{"formula": "Pb2SSe", "case": "two-dimensional structure, +2% in-plane uniaxial strain perpendicular to the shortest lattice vector", "xc": "DFT-LDA", "remark": "doubtful", "ionization energy [eV]": 4.69}
{"formula": "Mg2ZnCdO4", "sg": "P-4m2", "case": "uniaxial [110] strain of +1%", "xc": "DFT (PBEsol)", "average Poisson strain [%]": -0.434}
{"formula": "FePd3", "sg": "P4/mmm", "xc": "PET-OMat-S (machine-learned potential)", "remark": "not the ground state", "ΔEf [eV per atom]": -0.10, "measured": "FePd3 (Pm-3m): formation enthalpy = -63.99 kJ/mol, or -0.1658 eV/atom (high-temperature direct synthesis calorimetry)"}
{"formula": "PbSiGe2", "sg": "P3m1", "case": "uniaxial [0001] strain of -2.25%", "xc": "optB88-vdW", "calculated energy gap [eV]": 0.00}
{"formula": "PdCo3", "sg": "P4/mmm", "xc": "SCAN", "net magnetic moment μ [μB/atom]": 1.48}
{"formula": "rhombohedral indium(II) selenide", "case": "-0.5% (0001) biaxial strain", "xc": "PBE+D3(BJ)", "V/N [Å^3/atom]": 29.1}
{"formula": "Co2Ru2GeSi3", "sg": "Pm", "xc": "DFT (PBE)", "density of electronic states g(E) within roughly 0.2 eV on either side of the Fermi level [states/eV per atom]": 0.612, "spin polarisation in the vicinity of the Fermi level [%]": 1.45, "largest atomic spin magnetic moment [μ_B]": 0.510}
{"formula": "LiAuCuTl", "sg": "F-43m", "xc": "DFT (PBEsol)", "density of electronic states g(E) within roughly 0.2 eV on either side of the Fermi level [states/eV per atom]": 0.271, "average vF [10⁵ m/s]": 11.77}
{"formula": "TiBr3 (titanium(III) bromide)", "case": "two-dimensional structure, lattice parameters set to TiCl3 values", "xc": "HSE06 hybrid DFT", "largest atomic spin magnetic moment [μ_B]": 0.923}
{"formula": "CuAu-ordered AlGaAs2", "sg": "P-4m2", "case": "+3% (110) biaxial strain", "xc": "PBE+D3", "calculated energy gap [eV]": 0.55}
{"formula": "Na2TaNbO6", "sg": "P4/mmm", "xc": "mBJ", "remark": "doubtful", "harmonic mean of the directional hole effective masses [m_0]": 2.046}
{"formula": "LaMn4In8", "sg": "I4/mmm", "xc": "DFT (PBEsol)", "net magnetic moment μ [μB/atom]": 0.82}